Calculated properties

1. rhombohedral potassium cyanide (R3m), compare: mixture: DFT-PBEsol V_PBEsol 18.89 Å³ per atom, E_f (PBEsol) -0.184 eV atom⁻¹; vs expt.: KCN (Fm-3m): formation enthalpy -113 kJ/mol (298 K)
2. orthorhombic Ru2As (Pnma), compare: mixture: DFT-PBEsol V_PBEsol 13.68 Å³ per atom, E_f (PBEsol) -0.092 eV atom⁻¹
3. trigonal RbBiO3 (P3), compare: structure: DFT-PBEsol V_PBEsol 18.64 Å³ per atom, E_f (PBEsol) -1.182 eV atom⁻¹
4. pyrite-type magnesium dioxide, compare: mixture: DFT-PBEsol V_PBEsol 9.45 Å³ per atom, E_f (PBEsol) -1.755 eV atom⁻¹; vs expt.: formation enthalpy -148.9 kcal/mol (298 K)
5. Yb3Ga4Al5 (P4/mmm), compare: mixture: DFT-PBEsol V_PBEsol 18.03 Å³ per atom, E_f (PBEsol) -0.435 eV atom⁻¹
6. rhombohedral Ba2SrV2O8 (R-3m), compare: mixture: DFT-PBEsol V_PBEsol 15.03 Å³ per atom, E_f (PBEsol) -2.929 eV atom⁻¹
7. tetragonal lead difluoride (P4/nmm), compare: structure: DFT-PBEsol V_PBEsol 15.41 Å³ per atom, E_f (PBEsol) -2.292 eV atom⁻¹; vs expt.: PbF2 (Fm-3m): volume 18.02 Å³/atom (diffraction); PbF2 (phase not stated): formation enthalpy -158.5 kcal/mol (single crystal, 298 K)
8. monoclinic La(CN2)I (P21/m), compare: mixture: DFT-PBEsol V_PBEsol 19.28 Å³ per atom, E_f (PBEsol) -0.994 eV atom⁻¹
9. hexagonal Al5C3N (P63mc), compare: mixture: DFT-PBEsol V_PBEsol 11.32 Å³ per atom, E_f (PBEsol) -0.350 eV atom⁻¹; vs expt.: volume 11.22 Å³/atom (diffraction)
10. monoclinic MgBe4TeSe4 (P21), compare: mixture: DFT-PBEsol V_PBEsol 19.49 Å³ per atom, E_f (PBEsol) -0.765 eV atom⁻¹
11. alpha-molybdic oxide (Pnma), compare: structure: DFT-PBEsol V_PBEsol 13.82 Å³ per atom, E_f (PBEsol) -1.938 eV atom⁻¹; vs expt.: volume 12.69 Å³/atom (diffraction), formation enthalpy -745.3 kJ/mol (298 K, Kubaschewski thermochemical tables)
12. hexagonal Sc3B5C (P-62m), compare: elements: DFT-PBEsol V_PBEsol 9.43 Å³ per atom, E_f (PBEsol) -0.864 eV atom⁻¹